compound; symmetry; case; method; remark; result; measured
tetragonal O6SnSr2Ti; I4/m; (100)-plane biaxial strain: -1.5%; LDA; -; "strain energy 6.457 meV atom⁻¹; average in-plane stress (tensile positive) -5.775 GPa"; -
orthorhombic Si4TiVZr2; Pmmm; under an applied pressure of 5 GPa; PET-MAD-S 1.6 (machine-learned potential); doubtful: the cells may differ in a second way, such as a distortion that only some of them made, so their differences needn't come from the stated change; mean atomic volume 15.5 A^3/atom; -
GeBi2Te4; R3m; -; HSEsol; doubtful: the step to a band edge, which was taken from another method's bands, may not hold here; computed direct gap E_g,dir 0.454 eV; GeBi2Te4 (R-3m): band gap 0.18 eV
trigonal HfN3TiW; P3m1; -; LDA; -; average DOS within approximately ±0.2 eV of the Fermi level 0.437 states/eV per atom; -
hexagonal Ca3O4Zn; P-6m2; -; LDA; -; computed direct gap E_g,dir 2.459 eV; -
cubic GdPd3; Pm-3m; (110) biaxial strain, ε_∥ = +1.6%, ε_⊥ = 0; PBEsol; -; "mean magnitude of the group velocity on the Fermi surface 4.725 10⁵ m/s; maximum site-projected spin moment 6.807 μ_B; strain energy 8.175 meV atom⁻¹; average in-plane stress (tensile positive) 4.849 GPa"; -
orthorhombic ordered Mg0.5Zn0.5O; Ima2; +0.75% uniaxial strain parallel to [010]; PBEsol; -; "lattice parameter a 6.454 angstrom; unit-cell edge length b 6.474 angstrom; lattice parameter c 9.099 angstrom; calculated density 4.252 g/cc; mean nearest-neighbour (NN) spacing 1.970 angstrom; shortest O nearest-neighbour distance 1.962 angstrom"; -
monoclinic PSe3Sn; P2_1/c; -3% uniaxial strain parallel to [100]; PBE; doubtful: the k-points may have missed a band edge, or a crossing of bands; electron effective mass 0.63 m₀; -
CdZnSn2O6; R3; -; HSE06@PBE; -; computed bandgap 2.66 eV; -
SnTi2O6; C2; +1.5% biaxial strain in the (001) plane, other dimensions held; B3LYP+D3(BJ)-ATM; -; computed direct gap E_g,dir 5.570 eV; -
cubic Br6K2Se; Fm-3m; +1% uniaxial strain parallel to [110]; PBEsol+D3(BJ); doubtful; electron effective mass 0.25 m₀; -
AsCl5; P21/c; -; PBE+D3(BJ); -; computed direct gap E_g,dir 1.473 eV; -
rhombohedral AsGaInN; R3m; -; PBE; -; bulk modulus B 63 GPa; -
rhombohedral ordered Rb0.5Li0.5Ta0.5Nb0.5O3; R3m; -; PBE; -; hole effective mass (harmonic mean over directions) 1.528 m₀; -
ScBa2BiO6; Cmmm; on the lattice of ScPb2BiO6; HSE06; -; computed bandgap 0.53 eV; -
anatase-type ZrO2; I41/amd; +2% biaxial strain in the (001) plane, other dimensions held; r²SCAN; -; "lowest ω_opt(Γ) (< 0 if imaginary) 135.4 cm^-1; mean high-frequency relative permittivity 4.134; n_avg (long-wavelength limit, mean over directions) 2.033; birefringence Δn (n_e − n_o) -0.024"; "unstrained ZrO2 (baddeleyite, P21/c): size of the birefringence 0.07 (single crystal, at 589 nm); unstrained ZrO2 (phase not stated): electronic permittivity 4.8 (from refractive index squared), refractive index 2.2 (average index)"
rhombohedral BiNaS2; R-3m; -; vdW-DF-cx; -; mean atomic volume 24.0 A^3/atom; -
trigonal ordered Hf0.5Ti0.5S2; P-3m1; (0001) biaxial strain, ε_∥ = +2%, ε_⊥ = 0; PBE+D3(BJ); -; lowest ω_opt(Γ) (< 0 if imaginary) -25.85 cm^-1; -
orthorhombic O4SiTi; Cmmm; -; PBE; -; electron effective mass 0.84 m₀; -
ordered TiS1.5Se0.5; -; free-standing 2D crystal, using the Hf2S3Se cell parameters; PBEsol; doubtful: the cells may differ in a second way, such as a distortion that only some of them made, so their differences needn't come from the stated change; computed direct gap E_g,dir 0.486 eV; -
β-NaS; -; (0001)-plane biaxial strain: +2%; PBE+D3(BJ); -; mean atomic volume 21.7 A^3/atom; unstrained NaS (R-3m): volume 26.23 Å³/atom (diffraction)
Sr2ZrSnO6; Amm2; -; rigid-ion Morse (force field); "doubtful; without LO-TO splitting"; highest Γ-point phonon frequency 918 cm^-1; -
trigonal GaGe2S5Sc; P3m1; -; PBE0; -; computed bandgap 1.08 eV; -
trigonal GaN3ScY; P3m1; -; PET-OMAD-S (machine-learned potential); -; "stiffness matrix element C44 71.58 GPa; polycrystalline Poisson's ratio ν (Hill average) 0.330; v_L (polycrystal) 6.933 km s⁻¹; transverse wave speed c_T in a polycrystalline solid 3.495 km s⁻¹; elastic Debye temperature θ_D 515.8 K"; -
Y2O3; Pbcn; -; PBEsol; -; mean atomic volume 13.8 A^3/atom; Y2O3 (Ia-3): volume 14.89 Å³/atom (diffraction)
cubic Pb3Y; Pm-3m; -; r²SCAN; without LO-TO splitting; highest Γ-point phonon frequency 119 cm^-1; -
orthorhombic Al2Ti; Cmmm; (001)-plane biaxial strain: +0.75%; EAM (force field); -; mean atomic volume 17.2 A^3/atom; unstrained Al2Ti (Cmmm): volume 16.09 Å³/atom (diffraction)
rhombohedral ordered In0.25Ga0.5Al0.25Sb; R3m; -3% uniaxial strain parallel to [0001]; r²SCAN; -; ⟨ε_⊥⟩ 0.666 %; -
rhombohedral ordered CsPbBr1.5Cl1.5; R-3m; -; rev-vdW-DF2; -; computed bandgap 1.86 eV; CsPbBr1.5Cl1.5 (alloy, Pnma): band gap 2.6 eV (diffuse reflectance)
rhombohedral Sb; -; (11-20)-plane biaxial strain: +1.5%; PBE; -; average in-plane stress (tensile positive) 0.921 GPa; -
Li2AuAgSn2; P-6m2; +2% biaxial strain in the (0001) plane; PET-OMAD-S (machine-learned potential); -; mean atomic volume 19.6 A^3/atom; -
MgCdHgS3; P3m1; -; r²SCAN+rVV10; -; lowest ω_opt(Γ) (< 0 if imaginary) 26.23 cm^-1; -